Cr2MnF12 [I-42d] was studied in DFT (r2SCAN), where its net moment equals 0.47 μB per atom.

ZnSnO2 [Imma] was studied in PBE+D3(BJ), where its hole mass (harmonic mean over directions) equals 1.005 m_e.

KSb2 [C2/m] was studied in DFT (r2SCAN), where its calculated band gap equals 0.48 eV.

PbHgZnS3 [P3m1] was studied in GLLB-SC, where its hole mass (harmonic mean over directions) equals 0.539 m_e.

Within DFT (LDA), ordered CrSe0.5Te0.5 [Pmn21] is found to have a net moment of 0.00 μB per atom.

selenium disulphide (SeS2) [C2] (P = 2 GPa) was studied in revPBE+D3(BJ) (remark: doubtful), where its mean electron mass equals 0.25 electron masses.

Within DFT (LDA), ordered Ba0.5Sr0.5ZrO3 [Imm2] is found to have a mean electron mass of 0.63 electron masses.

GeSi3O8 [C2] (+1% biaxial strain in the (001) plane) was studied in DFT-PBEsol, where its hole mass (harmonic mean over directions) equals 2.344 m_e.

ordered Hf0.5Ti0.5N [P4/mmm] (P = 2 GPa) was studied in DFT-PBE, where its volume equals 10.7 Å³ per atom.

Within DFT (r2SCAN), thallium cadmium triiodide (TlCdI3) [Cmcm] is found to have an energy of formation of -0.87 eV per atom.

Within DFT-PBE, ordered PtNiGe0.5Si1.5 [Pm] (biaxial ε_∥ = +1.6%, (001) plane) is found to have a density of states within about 0.2 eV of the Fermi level of 0.295 states/eV per atom.

4H-barium ruthenium trioxide [P63/mmc] (biaxial ε_∥ = +3%, (0001) plane) was studied in DFT-PBE, where its volume equals 14.8 Å³ per atom. When unstrained BaRuO3 (R-3m) is measured, the volume is 13.78 Å³/atom (diffraction).

PdAu [R-3m] (+0.75% biaxial strain in the (10-10) plane) was studied in PET-MAD-S 1.6 (machine-learned potential), where its volume equals 16.4 Å³ per atom.

Within DFT-PBE, Fe2CuNi5 [Pmmm] (biaxial ε_∥ = -0.5%, (001) plane) is found to have a volume of 11.2 Å³ per atom.

MgS [F-43m] (+1.5% uniaxial strain along [111], other dimensions held) was studied in DFT (r2SCAN), where its mean distance to the nearest neighbour equals 2.462 Å, its shortest distance from Mg to its first shell of neighbours equals 2.462 Å and its longest distance from Mg to its first shell of neighbours equals 2.471 Å.

Ba4NiRe2O12 [R3m] was studied in DFT (r2SCAN), where its largest spin moment on one atom equals 1.640 μB.

Within DFT-PBEsol, SnGeSi12 [R3m] (-0.75% biaxial strain in the (0001) plane) is found to have an energy relative to the unstrained cell of 1.487 meV/atom and a mean in-plane stress, positive in tension of -1.495 GPa.

Within DFT-PBEsol, La2LuAl3O9 [Cmmm] is found to have a calculated smallest direct gap of 3.514 eV.

alpha-diiron trioxide [R-3c] (biaxial ε_∥ = +4.5%, (0001) plane) was studied in DFT (r2SCAN) (remark: doubtful: the run may have ended in a false, metastable or unconverged electronic or spin state), where its calculated smallest direct gap equals 1.398 eV. Experiment gives unstrained Fe2O3 (corundum, R-3c) a smallest direct gap of 2.58 eV (photoelectrochemical spectral response).

CoPdCu [P-3m1] (biaxial ε_∥ = -0.75%, (0001) plane) was studied in PW91, where its calculated band gap equals 0.00 eV.

Within SCAN, Mo4CP2 [P-62m] is found to have a calculated band gap of 0.00 eV.

Co5Pd [Cm] (treated as non-magnetic) was studied in DFT (r2SCAN) (remark: doubtful: it includes the strain energy of another functional's geometry), where its energy relative to the ferromagnetic start equals 618.3 meV per Co atom.

Within DFT-PBE, Ni3Cu3Sn2 [Pm] (under uniaxial strain of -2% in the [001] direction) is found to have a lattice constant a of 5.366 Å, a lattice constant b of 4.340 Å, a lattice constant c of 5.301 Å, a density of 9.212 g/cm³, a mean distance to the nearest neighbour of 2.567 Å and a shortest distance from Sn to its first shell of neighbours of 2.644 Å.

Within PET-OMat-S (machine-learned potential), zirconium disilicide (ZrSi2) [I4/mmm] is found to have an energy relative to the Cmcm structure of 246.5 meV/atom.